{"compound": "ordered AlAs0.5Sb0.5 (11-20) surface", "space_group": "R3m", "system": "film 12.7 angstroms in thickness", "method": "TPSS", "EA [eV]": 4.2}
{"compound": "TiNbGe4 (110) surface", "space_group": "F222", "system": "film 8.6 angstroms in thickness", "method": "PW91", "remark": "doubtful: it includes the strain energy of another functional's geometry", "surface energy [J m-2]": 1.6}
{"compound": "Zn3CdS2Se2", "space_group": "Pm", "method": "DFT (PBEsol)", "computed bandgap [eV]": 0.7}
{"compound": "ordered Hf0.5Zr0.5N (11-20) surface", "space_group": "P-6m2", "system": "film 4.7 angstroms in thickness", "method": "DFT (PBEsol)", "density of states within about 0.2 eV of the Fermi energy [states/eV per atom]": 0.658}
{"compound": "InAl5N6", "space_group": "C2/m", "method": "HSE06@PBE", "computed bandgap [eV]": 4.6}
{"compound": "Sb2Ge3O9", "system": "Si substituting for Ge (Si_Ge) in a sheet, 1 in every 6 substituted", "method": "WC", "ionisation energy [eV]": 6.4}
{"compound": "ordered MoS0.25Te1.75", "space_group": "P3m1", "system": "neutral Te monovacancy (V_Te) (site 3 of 7), cell size N_atoms = 36", "method": "DFT-LDA", "net spin magnetisation per cell [μB]": 0.001, "largest local spin magnetic moment μ_spin [μB]": 0.001}
{"compound": "Sn2GeSTe2", "space_group": "P3m1", "method": "MACE-MPA-0 (machine-learned potential)", "E_f [eV/atom]": -0.2}
{"compound": "ordered SnS1.25Se0.75", "space_group": "R3m", "method": "MACE-MPA-0 (machine-learned potential)", "G_VRH [GPa]": 22.47, "Hill-averaged Young's modulus [GPa]": 55.40, "elastic constant C11 [GPa]": 69.14, "elastic constant C12 [GPa]": 20.65, "elastic constant C13 [GPa]": 14.81, "elastic constant C33 [GPa]": 72.12}
{"compound": "Sr2ScVO6", "space_group": "I4/m", "system": "neutral antisite Sc on the Sr sublattice (Sc_Sr), cell size N_atoms = 30", "method": "DFT (PBE)", "net spin magnetisation per cell [μB]": 1, "largest local spin magnetic moment μ_spin [μB]": 0.435}
{"compound": "ordered Ga0.25Al0.75As", "space_group": "P1", "system": "Si substituting for Ga (Si_Ga), 1 in every 4 substituted", "method": "PBE+D3", "remark": "doubtful: it includes the strain energy of another functional's geometry", "substitution energy E_sub [eV]": 1.5}
{"compound": "MgZn5O6", "space_group": "P3m1", "system": "P substituting for O (site 2 of 6), 1 in 18", "method": "DFT (PBE)", "net spin magnetisation per cell [μB]": 0.998, "largest local spin magnetic moment μ_spin [μB]": 0.254}
{"compound": "TiVMnFe (110) surface", "space_group": "P4mm", "system": "film 8.1 angstroms in thickness", "method": "DFT (PBEsol)", "remark": "doubtful", "WF [eV]": 4.6}
{"compound": "ordered Ta0.6Nb0.4C", "space_group": "Cm", "method": "MACE-MPA-0 (machine-learned potential)", "E_f [eV/atom]": -0.2}
{"compound": "TiGe2O6", "space_group": "C2", "method": "DFT (PBEsol)", "density ρ [g cm⁻³]": 3.499, "a [Å]": 9.531, "b [Å]": 4.983, "lattice parameter c [Å]": 5.780, "cell angle beta (conventional cell) [deg]": 91.51, "average distance from Ti to its 4 nearest neighbors [Å]": 1.809}
{"compound": "HfZr", "space_group": "P-6m2", "method": "DFT (PBEsol)", "E_f [eV/atom]": 0.0}
{"compound": "GdY5", "space_group": "Amm2", "system": "Sc substituting for Gd (Sc_Gd), 16.7% Sc-doped", "method": "r2SCAN meta-GGA", "density of states within about 0.4 eV of the Fermi energy [states/eV per atom]": 0.956, "degree of spin polarisation around E_F [%]": 2.64, "net spin magnetisation per cell [μB]": 60.86, "largest local spin magnetic moment μ_spin [μB]": 7.743}
{"compound": "wurtzite cadmium selenide", "method": "HSE03", "computed bandgap [eV]": 1.3, "measured": "band gap 1.7 eV (hexagonal)"}
{"compound": "InGaAlP3 (11-20) surface", "space_group": "P3m1", "system": "film 8.0 angstroms in thickness", "method": "RPBE+D3", "EA [eV]": 3.9}
{"compound": "Mg2Ti3O8", "space_group": "C2/m", "method": "DFT (PBE)", "a [Å]": 10.41, "b [Å]": 5.972, "lattice parameter c [Å]": 4.975, "density ρ [g cm⁻³]": 3.671, "average distance from each atom to its closest neighbor [Å]": 1.967, "cell angle beta (conventional cell) [deg]": 110.5}
{"compound": "PdPtSi2", "space_group": "Pmc21", "method": "LDA (VWN)", "density of states within about 0.4 eV of the Fermi energy [states/eV per atom]": 0.258}
{"compound": "tetragonal rutile tin dioxide (001) surface", "system": "film 9.7 angstroms in thickness", "method": "DFT (PBE)", "average distance from each atom to its closest neighbor [Å]": 2.021, "slab thickness d between the centres of the outermost atoms [Å]": 8.337, "minimum nearest-neighbour distance [Å]": 1.982}
{"compound": "InAlO3", "space_group": "R32", "method": "PBE+D3", "remark": "doubtful", "direction-averaged hole mass m_h (harmonic mean) [m_0]": 1.797}
{"compound": "NaLuS2", "space_group": "R-3m", "system": "Cd substituting for Na, 1 in 7", "method": "PBE+D3", "remark": "doubtful: it includes the strain energy of another functional's geometry", "substitution energy E_sub [eV]": 2.9}
{"compound": "magnetite (ferroferric oxide)", "space_group": "Fd-3m", "system": "Mn substituting for Fe (Mn_Fe) (6-fold site), 1 in every 12 substituted", "method": "DFT (PBEsol)", "a [Å]": 8.246, "mean dopant-site bond length (CN = 6) [Å]": 1.930, "ΔV_atom/V_atom [%]": -0.754}
{"compound": "BeFeNiSi", "space_group": "F-43m", "method": "DFT (PBEsol)", "a [Å]": 5.348, "density ρ [g cm⁻³]": 6.584, "average distance from each atom to its closest neighbor [Å]": 2.316, "minimum nearest-neighbour distance [Å]": 2.316}
{"compound": "HInO2", "space_group": "Pmn21", "system": "neutral H interstitial, 32-atom cell, from the pure elements", "method": "r2SCAN+D3(BJ)-ATM", "defect formation enthalpy ΔH_f [eV]": 1.4}
{"compound": "chalcopyrite copper aluminum disulfide (110) surface", "system": "film 7.5 angstroms in thickness", "method": "PBE+D3", "EA [eV]": 3.7}
{"compound": "Ga3Al3P2As4", "space_group": "P3m1", "system": "In substituting for Ga (In_Ga) (site 1 of 3), 1 in every 9 substituted", "method": "DFT (PBEsol)", "a [Å]": 3.963, "lattice parameter c [Å]": 19.58, "mean dopant-site bond length (CN = 4) [Å]": 2.566, "ΔV_atom/V_atom [%]": 1.252}
{"compound": "ordered Mg0.25Zn0.75O (11-20) surface", "space_group": "P3m1", "system": "film 4.9 angstroms in thickness", "method": "HSE06@PBE", "computed min. direct gap [eV]": 3.577, "measured": "Mg0.25Zn0.75O (alloy, P63mc): band gap 3.83 eV (film, optical absorption)"}
{"compound": "BiSbTe3", "space_group": "R3m", "system": "2D slab, 1L", "method": "PBEsol+D3", "remark": "doubtful: it includes the strain energy of another functional's geometry", "E_f [eV/atom]": -0.1}
{"compound": "MgSc2Ga2 (100) surface", "space_group": "P4/mbm", "system": "film 10.8 angstroms in thickness", "method": "r2SCAN+rVV10", "remark": "doubtful: it includes the strain energy of another functional's geometry", "surface energy [J m-2]": 1.7}